formula & space group & case & functional & remark & result & experiment \\
\hline
Cd2Mn2SSe3 & R3m & - & SevenNet-l3i5 (machine-learned potential) & not the ground state; without LO-TO splitting & highest-frequency Γ mode without LO–TO splitting 226 1/cm & - \\
Al3Cu2Ta & P4/mmm & - & LDA & - & density of states within about 0.2 eV of the Fermi energy 0.374 states/eV per atom & - \\
GaHfIn2 & I-4m2 & in the HfIn2Al lattice & HISS & - & density of states within about 0.2 eV of the Fermi energy 0.252 states/eV per atom; average Fermi velocity 9.032 10⁵ m/s & - \\
GaPSSe3 & P1 & +1.5% biaxial strain in (001), no Poisson relaxation & HISS & - & computed minimum direct band gap 3.410 eV & - \\
Ca3O8Ta2 & C2/m & - & PET-OMat-S+D3(BJ) (machine-learned potential) & - & volume per atom 15 Å³/atom & - \\
chalcopyrite AlGaN2 & - & -2.25% isotropic strain within the (001) plane & HSE06 & - & volume per atom 11 Å³/atom & - \\
AsZr3 & Pm-3n & - & WC & - & density of states within about 0.2 eV of the Fermi energy 1.346 states/eV per atom & - \\
F2KO2 & C2/m & - & PBEsol & - & volume per atom 17 Å³/atom & - \\
IrMgSb & F-43m & - & HSE06 & - & computed band gap Eg 0.0 eV & - \\
Ba4Bi3Zn3 & Cm & - & optB86b-vdW & doubtful: it includes the strain energy of another functional's geometry & energy relative to the composition-weighted average of Ba2Zn3 and Ba2Bi3 in their Immm forms 5.294 meV per atom & - \\
Zn5InTe & P4/mmm & - & r2SCAN+rVV10 & - & density of states within about 0.2 eV of the Fermi energy 0.293 states/eV per atom & - \\
Heusler Co2MnSn & - & under uniaxial strain of +3% in the [110] direction & PBEsol & - & volume per atom 13 Å³/atom & unstrained Co2MnSn (Fm-3m): volume = 13.57 Å³/atom (diffraction) \\
CsSnI3 & I4/mcm & - & HSE06 & - & density 4.383 g/cm^3; avg. NN distance rNN 3.317 angstrom; lattice constant a 8.716 angstrom; unit-cell edge length c 12.61 angstrom; ⟨d⟩ from the I site to its 2 NNs 3.147 angstrom & - \\
hexagonal CoNiP & - & - & OFR2 & doubtful: it includes the strain energy of another functional's geometry & enthalpy of formation -0.5 eV atom⁻¹ & - \\
AlIn4Sb5 & Imm2 & - & mBEEF & - & volume per atom 34 Å³/atom & - \\
BeSe & P4_2/mnm & under uniaxial strain of -1% in the [001] direction & PBEsol & - & softest optical mode frequency at q = 0 (negative if unstable) 37.19 1/cm; average κL at 300 K 39.66 W m⁻¹ K⁻¹; phonon thermal conductivity perpendicular to the c-axis at 300 K 32.31 W m⁻¹ K⁻¹; κL,c(300 K) 54.38 W m⁻¹ K⁻¹; average κL at 300 K (isotopically pure) 51.66 W m⁻¹ K⁻¹ & - \\